Computed values

Crystal	Space group	Case	Theory	Computed band gap [eV]	expt.
Sc4Pd3In	No. 166	-	HSE06	0.00	-
CO2	No. 9	-	GW (G₀W₀@PBE)	10.29	-
CuMnO2	No. 2	uniaxially strained by +2% along [100]	TPSSh	1.58	-
InGa3Al2As2Sb4	No. 1	+2% strain along the [010] axis, no transverse cell relaxation	HSE06	0.84	-
YZrN2	No. 123	-	HSE06	0.00	-
M-type LuTaO4	-	-	B1WC	5.51	-
Te2SeSO8	No. 8	+1% strain along the [010] axis, no transverse cell relaxation	GLLB-SC	4.71	-
Fe2PtCo2Ni2	No. 12	at the lattice parameters of Fe2PtPd2Ni2	PBEsol	0.00	-
Rb2VSeCl5	I4mm	-	PBEsol+U	0.98	-
Y6WS12	No. 148	-	B3PW91	1.65	-
Ga2TeSe4	No. 87	+2% strain along the [001] axis, no transverse cell relaxation	r2SCAN	1.77	-
C8H6N2S6	No. 14	at a pressure of 1 GPa	r2SCAN+D3(BJ)	0.53	-
Ti2PdNi3Al2	No. 156	uniaxially strained by -2% along [1-100]	PBEsol	0.00	-
ordered Si0.5Ge0.5	No. 156	-	evGW0@PBEsol	1.09	Si0.5Ge0.5 (alloy, amorphous): optical gap 1.43 eV (film, hydrogenated a-Si,Ge:H, about 50 at.% Ge, magnetron sputtered, Tauc plot)
Cd3Hg2ZnTe6	No. 156	-	HSE06	0.77	-
In2AsSb	Pmc21	-	HSE12s	0.20	InAs0.50Sb0.50 (alloy, zinc blende, F-43m): band gap 0.11 eV (film, 5 K, magneto-infrared transmission)
Cs2RbSbF6	No. 225	-	r2SCAN	4.33	-
ordered GaSe0.75S0.25	No. 186	-	r2SCAN	1.57	-
BaSiSe3	No. 12	-	r2SCAN	2.57	-
Ba2IrO6	No. 225	+4.5% isotropic strain within the (110) plane	TM	0.00	-
Zr4Ag3Au5	No. 107	-	r2SCAN	0.00	-
SbGa3Se6	No. 11	-	vdW-DF-C09	0.77	-
MgHg5SeTe5	No. 156	uniaxially strained by -0.75% along [1-100]	r2SCAN	0.00	-
In6GaSb7	No. 146	-	HSE06	0.31	-
FePtB2	No. 38	-	PBEsol	0.00	-
Co5GaC2	No. 71	+1% isotropic strain within the (001) plane	PBEsol+DMFT	0.00	-
C4H5NO4Se	No. 2	uniaxially strained by +1.6% along [010]	HSE06+D3(BJ)	4.74	-
Ni2In3	No. 164	uniaxially strained by +2.4% along [0001]	HSE06	0.00	-
NbMo2O8	P-3m1	on the lattice of CrMo2O8	HSE06	0.00	-
Y6N5F	No. 12	-1% isotropic strain within the (001) plane	PBEsol	0.00	-
ZrIrCo4	F-43m	+0.5% uniaxial strain along [001]	HSE06	0.00	-
Y3Ru2In	No. 123	uniaxially strained by +1% along [100]	PBEsol+DMFT	0.00	-